crystal, space group, case, experimental value, method, remark, result
BaCa2Mg2Sn2, R-3m, "(10-11) surface, 8.7 Å film", -, r²SCAN, -, N(E) within ~0.2 eV of EF 0.627 states/eV per atom
Mn4GaAl5 (010), C2/m, thickness t = 7.9 Å, -, r²SCAN, -, average nearest-neighbor distance ⟨dNN⟩ 2.583 Å; extent of the slab's atomic coordinates along the surface normal 6.481 Å; shortest interatomic distance d_min 2.531 Å
Sr2SiS4, P21/m, "Te-on-S substitution (site 2 of 3), sublattice concentration 1/16", "Sr2SiS4 (P21/m): optical gap = 4.35 eV (roughly, the onset of absorption, at an unstated temperature, by diffuse reflectance, on a powder)", DD-r2SCANH, -, calculated largest energy gap near the Fermi level 4.357 eV; calculated HOMO-LUMO gap 4.357 eV
Ra2ZnTeO6, Fm-3m, -, -, HSE, -, calculated largest energy gap near the Fermi level 2.212 eV; calculated HOMO-LUMO gap 2.212 eV
KBa2BiO5 (010), Immm, thickness t = 12.9 Å, -, vdW-DF2, doubtful: it includes the strain energy of another functional's geometry, surface energy per unit area 0.95 J m⁻²
PtAu4Ag (010), Cmc21, thickness t = 14.8 Å, -, DFT-LDA, doubtful: it includes the strain energy of another functional's geometry, surface energy per unit area 1.35 J m⁻²
NbW4AlN6, P3m1, "neutral N vacancy (site 2 of 6), simulation box of 48 atoms", -, HSE, -, N(E) within ~0.4 eV of EF 0.409 states/eV per atom
Nb2W2Mo3 (100), C2/m, thickness t = 14.9 Å, -, DFT-LDA, doubtful: it includes the strain energy of another functional's geometry, surface energy per unit area 3.49 J m⁻²